When CaMgFe₄O₈ [P3̄1m] is calculated with DFT-HSE06, the computed smallest direct gap is 4.77 eV, the mass per unit volume is 4.05 g/cc and the formation energy with respect to competing phases is 87 meV atom⁻¹.

We ran r2SCAN+rVV10 on LaSbTe3 [Cmcm] and found that its computed smallest direct gap is 0.09 eV.

We ran DFT-HSE06 on Sr₂CaSi₂O₇ [P4̄2₁m] and found that its computed smallest direct gap is 6.15 eV.

When Cu₂GeSb₂S₆ [I4̄2m] is calculated with DFT-HSE06, the computed smallest direct gap is 1.95 eV and the computed energy gap including spin-orbit interaction is 1.65 eV.

We ran DFT-r2SCAN on AlNbO3 [C2/m] and found that its computed smallest direct gap is 0.77 eV.

When tricobalt tetrasulfide [Fd3̄m] is calculated with DFT-HSE06, the computed smallest direct gap is 2.10 eV.

We ran DFT-HSE06 on Hg₂ZnTe₃ [Cc] and found that its computed smallest direct gap is 0.66 eV and its computed energy gap including spin-orbit interaction is 0.36 eV.

We ran DFT-HSE06 on Cs2KMgInSn3 [P212121] and found that its computed smallest direct gap is 1.22 eV and its computed energy gap including spin-orbit interaction is 1.22 eV.

We ran DFT-r2SCAN on CaGeO₄ [P2₁2₁2₁] and found that its computed smallest direct gap is 1.10 eV.

When Y₂Zn₂TaN₅ [P2₁/m] is calculated with DFT-r2SCAN, the computed smallest direct gap is 2.13 eV.

When Cs₄Ag₂VPS₈ [P1] is calculated with HSEsol, the computed smallest direct gap is 2.58 eV, the mass per unit volume is 3.66 g/cc and the formation energy with respect to competing phases is 12 meV atom⁻¹.

When ScGeBO5 [P21/c] is calculated with DFT-r2SCAN, the computed smallest direct gap is 5.00 eV.

When Ag₂CrCO₂F₆ [P1̄] is calculated with DFT-HSE06, the computed smallest direct gap is 1.92 eV.

When thulium(III) sulfide [Pnma] is calculated with r2SCANh (remark: 4f levels left out), the computed smallest direct gap is 1.47 eV.

Experimentally, ZnV2O6 (C2/m) has a smallest direct gap of 2.6 eV (powder, diffuse reflectance). We ran DFT-HSE06 on columbite-type zinc metavanadate and found that its computed smallest direct gap is 3.52 eV.

We ran r2SCAN+U on Co₂GaF₇ [C2/c] and found that its computed smallest direct gap is 3.91 eV.

We ran r2SCAN+rVV10 on carbon nitride [P6₃/mmc] (no spin) and found that its computed smallest direct gap is 1.49 eV.

We ran r2SCAN+U+rVV10 on SnV₂O₅ [P2₁/c] and found that its computed smallest direct gap is 0.57 eV.

We ran DFT-HSE06 on AuGa₃O₆ [P2₁/c] and found that its computed smallest direct gap is 3.54 eV and its mass per unit volume is 7.64 g/cc.

We ran DFT-r2SCAN on BaMgS₂ [Pnma] and found that its computed smallest direct gap is 2.41 eV.

We ran DFT-HSE06 on Sc₂Zr₂O₇ [Amm2] and found that its computed smallest direct gap is 5.04 eV and its computed energy gap including spin-orbit interaction is 4.82 eV.

When AgRuO(PO₄) [P2₁2₁2₁] is calculated with HSE06+D3, the computed smallest direct gap is 2.37 eV and the mass per unit volume is 5.75 g/cc.

We ran DFT-r2SCAN on Ba₂AgTaO₅ [I4/mmm] and found that its computed smallest direct gap is 2.21 eV.

When BaBe(CO₃)₂ [I4̄2d] is calculated with DFT-HSE06, the computed smallest direct gap is 6.61 eV, the mass per unit volume is 3.53 g/cc and the formation energy with respect to competing phases is 28 meV atom⁻¹.

When WMo₃N₈ [P6̄m2] is calculated with DFT-r2SCAN, the computed smallest direct gap is 1.26 eV.

We ran DFT-HSE06 on Sb₂F₇ [P2₁/m] and found that its computed smallest direct gap is 5.40 eV.

When Mg3MoN4 [P21/m] is calculated with DFT-HSE06, the computed smallest direct gap is 3.64 eV.

We ran DFT-HSE06 on LiMgAs [F4̄3m] and found that its computed smallest direct gap is 2.50 eV, its computed energy gap including spin-orbit interaction is 1.84 eV, its mass per unit volume is 3.01 g/cc and its formation energy with respect to competing phases is -85 meV atom⁻¹.

As measured, FeS (hexagonal troilite, P-62c) has a band gap of 0.04 eV. We ran DFT-HSE06 on FeS [P42/mnm] and found that its computed smallest direct gap is 1.28 eV.

We ran DFT-HSE06 on W₄Sb₂Se₁₁ [P312] and found that its computed smallest direct gap is 0.99 eV and its computed energy gap including spin-orbit interaction is 0.79 eV.

When Sc₂MoN₄ [Fd3̄m] is calculated with DFT-r2SCAN, the computed smallest direct gap is 1.00 eV.

When SrNi4O8 [R-3m] is calculated with DFT-HSE06, the computed smallest direct gap is 1.71 eV, the mass per unit volume is 4.54 g/cc and the formation energy with respect to competing phases is 99 meV atom⁻¹.